According to GGA-PBE, TiTaO4 (space group #115) has a density of electronic states g(E) within roughly 0.2 eV on either side of the Fermi level of 0.706 states/eV per atom, a spin polarization P close to the Fermi level of 82.49 % and a max. atomic spin moment ms of 0.675 μB.
At the Tersoff (force field) level, moissanite-6H (carborundum) ((0001) plane strained biaxially by +1.5%) shows a strain energy per atom of 7.931 meV atom⁻¹ and an average in-plane stress (tensile positive) of 8.421 GPa.
According to PBE+D3(BJ), ordered RuBr1.5I1.5 (space group #38) ((100) plane strained biaxially by -1.2%) has a maximum distance from Ru to its first-shell neighbors of 3.011 Å and a relative change in the (100) interplanar spacing of 0.289 %.
At the GGA-PBE level, TaAlN2 (space group P-3m1) (remark: without LO-TO splitting) shows an ω_max(Γ) of 685 cm-1.
According to GGA-PBE, ordered Sn0.25Ge0.25Si0.5O2 (space group #6) (at 7.5 GPa) has a maximum distance from Ge to its first-shell neighbors of 1.910 Å and a (V − V0)/V0 of -3.102 %.
According to r²SCAN, titanium(IV) oxide (space group #227) has a G_VRH of 79.20 GPa, a VRH-averaged elastic modulus E of 193.9 GPa, a single-crystal elastic constant C11 of 188.6 GPa, a single-crystal elastic constant C12 of 81.52 GPa and a single-crystal elastic constant C44 of 103.0 GPa. In the lab, TiO2 (P42/mnm) shows a shear modulus of 111.6 GPa (Hill average of measured elastic constants) and a Young's modulus of 284.2 GPa (density 4250 kg/m3, read from graph).
According to GGA-PBEsol, BaZrP2O8 (space group P-3m1) has a compression modulus of 70 GPa.
According to GFN1-xTB (tight binding), ordered W0.75Mo0.25S1.75Se0.25 (space group #156) (+2% equibiaxial strain in (0001), other strain components zero) has a strain energy per atom of 9.376 meV atom⁻¹ and an average in-plane stress (tensile positive) of 4.157 GPa.
According to PET-MAD-S 1.6 (machine-learned potential), Sc4In3N7 (space group #166) (R-3m-ordered, unlike-pair fraction 43%) has a cell volume per atom of 11.8 Å^3/atom.
According to MACE-MPA-0 (machine-learned potential), ordered Hf0.25Zr0.25Ti0.5Se2 (space group #89) has a cell volume per atom of 23.1 Å^3/atom.
According to GGA-PBE, a 2D sheet of chromium oxide bromide (-1.5% in-plane biaxial strain) has a max. atomic spin moment ms of 2.568 μB.
According to GGA-PBE, Sr2PtO2S2 (space group Imm2) (+1% uniaxial strain along [001], other dimensions held) has a mean nearest-neighbour distance of 2.292 Å, a min. O–1NN distance of 2.055 Å and a maximum distance from O to its first-shell neighbors of 2.106 Å.
At the HSEsol level, SiGe (space group Pm) (-3% uniaxial strain along [001]) (remark: doubtful: the step to a band edge, which was taken from another method's bands, may not hold here) shows a calculated minimum direct energy gap of 0.736 eV.
At the LDA level, h-BN (space group P63/mmc) (+1.6% uniaxial strain along [11-20], other dimensions held) shows a calculated band gap of 3.05 eV. In the lab, unstrained BN (hexagonal, P63/mmc) shows a band gap of 6.4 eV (approximate).
At the GGA-PBEsol level, ilmenite-type lithium metaniobate (space group #148) shows a calculated band gap of 3.95 eV. Experimentally, LiNbO3 (R3c) has an optical gap of 3.81 eV (powder, direct allowed Tauc fit, UV-Visible Tauc plot).
According to GGA-PBE, cotunnite-type calcium dihydride (space group #62) ((010) plane strained biaxially by -0.8%) has a lowest optical phonon frequency at Γ (imaginary shown as negative) of 119.7 cm-1, a direction-averaged optical dielectric constant of 4.472 and a directionally averaged long-wavelength refractive index of 2.115.